Computed values

HfTaC2 (P4/mmm), neutral Hf vacancy, 32-atom cell, from the pure elements; PBEsol; formation energy E_f 7.1 eV
CuCo(1 0 0) surface (C2/m, no. 12), film 12.3 angstroms in thickness; PBE; workfunction 4.9 eV
PbO-type FeTe, atomically thin sheet, layer count 1; optB88-vdW; workfunction 4.3 eV [experimental value: FeTe (P4/nmm): work function = 4.43 eV (film, 10 layers, (001) face, UPS)]
MoCaS2Cl(1 0 0) surface (I-4m2, no. 119), film 7.6 angstroms in thickness; PBE (remark: doubtful: it includes the strain energy of another functional's geometry); surface formation energy 0.2 J/m2
NbC (P63/mmc), (11-20) surface, 4.7 Å film; r²SCAN; workfunction 4.0 eV [experimental value: NbC (Fm-3m): work function = 3.8 eV]
TiZrSrBaO6 (P42/m, no. 84), Hf-on-Zr substitution (Hf_Zr), 1 in every 4 substituted; LDA (remark: doubtful: it includes the strain energy of another functional's geometry); ΔE_sub -0.4 eV
ZnSn3O4 (Pmm2, no. 25); HSE06@PBE; computed band gap E_g 1.0 eV
In5AlP2As4 (Pm), neutral In vacancy (site 4 of 5), 24-atom cell, from the pure elements; r²SCAN+D3(BJ) (remark: doubtful: it includes the strain energy of another functional's geometry); formation energy E_f 4.4 eV
δ′-Ti2N; r²SCAN; V/N 13 A^3/atom [experimental value: volume = 12.58 Å³/atom (diffraction)]
L10 FeNi(1 1 0) surface (P4/mmm, no. 123), film 7.0 angstroms in thickness; PBE; workfunction 4.4 eV
t-Se, neutral lattice vacancy (V_Se), 27-atom host supercell; HSE06@PBE (remark: doubtful); computed width of the largest electronic gap close to E_F 0.825 eV [experimental value: undoped Se (grey (trigonal), P3121): band gap = 1.8 eV]
chalcopyrite MgSiN2 (I-42d, no. 122), neutral interstitial N (N_i), 32-atom host supercell; r²SCAN (remark: doubtful); largest on-site spin moment 0.463 μB
laitakarite (Bi4Se3) (R-3m), under +0.8% of biaxial strain in the (0001) plane; HSE06; computed electronic gap between occupied and empty levels 0.101 eV
B19 AuTi martensite(1 1 0) surface, film 6.1 angstroms in thickness; EAM (force field); surface formation energy 1.2 J/m2
Ga4P2AsSb (P3m1), Hg substituting for Ga (next to 1 As and 3 P), 6.25% Hg; PBE; computed electronic gap between occupied and empty levels 0.000 eV
Cu2Co (Fm-3m, no. 225); PBE; net magnetic moment μ 0.6 Bohr magnetons per atom
RuZrSi2 (Pmc21, no. 26); PBE (remark: doubtful: it includes the strain energy of another functional's geometry); enthalpy of formation -0.5 eV per atom
MnFeTe2 (P-3m1); MACE-MPA-0 (machine-learned potential); V/N 21 A^3/atom
Cd2SbTaAs4 (Pmm2, no. 25), Se-on-As substitution (Se_As) (next to 2 Cd and 2 Sb), 1 in every 16 substituted; r²SCAN; computed width of the largest electronic gap close to E_F 0.221 eV; computed electronic gap between occupied and empty levels 0.000 eV
NiPdGe2(0 1 0) surface (Pmn21, no. 31), film 11.2 angstroms in thickness; PBEsol; ⟨d_NN⟩ 2.408 Å; slab thickness between the outermost nuclei 10.13 Å; closest atom–atom distance 2.356 Å
InTe (P63/mmc, no. 194); HSE06@PBE; computed direct band gap 0.844 eV [experimental value: InTe (P63/mmc): band gap = 2.1 eV (film, 1 layer, scanning tunnelling spectroscopy)]
MoNi (P4/mmm), (110) surface, 7.4 Å film; PBEsol; workfunction 4.4 eV
CaCo2P2 (I4/mmm), (100) surface, 7.6 Å film; CHGNet 0.3.0 (machine-learned potential); surface formation energy 0.9 J/m2
NaNCO (R3m, no. 160), neutral Na-site vacancy (V_Na), 32-atom host supercell; rSCAN; computed width of the largest electronic gap close to E_F 4.879 eV; computed electronic gap between occupied and empty levels 0.000 eV